First-principles data

According to r²SCAN, the (11-20) surface of HfTeH2 [R3m] (8.9 Å film) has a theoretical direct band gap of 1.119 eV. At the HISS level, the (110) surface of NaBi3O4Br2 [Amm2] (3.9 Å film) shows a theoretical direct band gap of 4.126 eV. At the HSE06 level, SnPbSSe [#8] shows a theoretical direct band gap of 0.460 eV. At the HSE06 level, a NaClF₂(10-10) slab [#166] (t_film = 8.6 Å) shows a theoretical direct band gap of 3.653 eV. When bulk GaSe (phase not stated) is measured, the smallest direct gap is 2.13 eV (single crystal, 10 K, direct, at zone centre, n=1 exciton energy plus binding energy, excitonic reflection spectrum). According to rev-vdW-DF2, a 2D sheet of GaSe [#12] (2 monolayers) has a theoretical direct band gap of 1.632 eV. At the r²SCAN+D4 level, In2Ga6Se7S [Cm] shows a theoretical direct band gap of 1.319 eV. According to HSE06+D3, a 2D sheet of TiHf₃S₄Se₄ [#6] (2 monolayers) has a theoretical direct band gap of 1.077 eV. According to r²SCAN+D4, the (11-20) surface of In3Ga2P2Sb3 [R3m] (4.3 Å film) has a theoretical direct band gap of 1.779 eV. According to OFR2, TaInO₄ [#65] has a theoretical direct band gap of 2.610 eV. According to HSE12s+SOC, Sn₃S₃Se₂Te [#8] has a theoretical direct band gap of 0.734 eV. According to GGA-PBEsol, the (110) surface of K2NaIrH6 [Fm-3m] (5.7 Å film) has a theoretical direct band gap of 2.196 eV. Experiment gives bulk BeGeN2 (Pmc21) a band gap of 4.9 eV (powder, diffuse reflectance). At the HISS+SOC level, a BeGeN₂(010) slab [#33] (t_film = 5.9 Å) shows a theoretical direct band gap of 4.556 eV.